## YVO$_3$ [Imma]
CHGNet 0.3.0 (machine-learned potential) results
bulk modulus: 144 GPa

## Na$_4$AuBiS$_4$ [C2/m], uniaxial [010] strain of -1.2%
DFT (PBEsol) results
calculated band gap: 0.00 eV

## Lu$_3$ZrTe$_4$ [Pm$\bar{3}$m]
DFT (PBE) results
energy of formation: -0.90 eV/atom

## Nb4TiN5 [I4/mmm]
r²SCAN+D3(BJ) results
volume: 10.4 Å³/atom

## In$_2$Ga$_3$YN$_6$ [P3m1], (0001) in-plane biaxial strain of -0.75%
DFT (PBEsol) results
volume: 13.6 Å³/atom

## thortveitite-type magnesium diarsenate, (010) biaxial strain, ε$_∥$ = +3%, ε$_⊥$ = 0
DFT (PBE) results
remark: without LO-TO splitting
top optical phonon: 881 cm-1
observed: unstrained Mg2As2O7 (C2/m): highest zone-centre phonon = 1006 cm⁻¹ (powder, highest infrared absorption maximum)

## NaLiFe$_2$F$_6$ [Amm2], uniaxial [100] strain of +1%
DFT (PBEsol) results
volume: 10.7 Å³/atom

## LaLuAl$_2$O$_6$ [P4/mmm], under an applied pressure of 3 GPa
DFT (PBEsol) results
volume: 10.0 Å³/atom

## Be$_2$NiZnAl$_2$ [Pm], under an applied pressure of 12 GPa
r2SCAN meta-GGA results
density of states within about 0.4 eV of the Fermi level: 0.282 states/eV per atom

## P$_2$O$_2$Se [I4/mmm], constrained to the P$_2$O$_2$S lattice
DFT (PBEsol) results
mean distance to the nearest neighbour: 2.141 Å
mean distance from the Se site to its 22 nearest neighbours: 3.051 Å

## Sr$_2$BiTaO$_6$ [Amm2]
DFT (PBEsol) results
volume: 16.4 Å³/atom

## Fe3AsO7 [R3m], spins alternating (0001) planes
HSEsol results
calculated band gap: 3.63 eV

## TiOS [P3m1]
vdW-DF results
lowest optical phonon at the zone centre (negative if imaginary): 183.1 cm⁻¹

## ordered Ga$_{0.5}$Al$_{0.5}$Sb [P$\bar{4}$m2]
CHGNet 0.3.0 (machine-learned potential) results
volume: 29.8 Å³/atom

## dicopper oxide (Cu$_2$O) [Pn$\bar{3}$m], (111) in-plane biaxial strain of +2.4%
PW91 results
volume: 13.4 Å³/atom
observed: unstrained Cu2O (Pn-3m): volume = 12.97 Å³/atom (diffraction)

## SnSi$_4$C$_7$ [P$\bar{6}$]
PBE+D3(BJ) results
remark: doubtful: the gap is so narrow that the bands may be inverted
hole mass (harmonic mean over directions): 0.113 m_e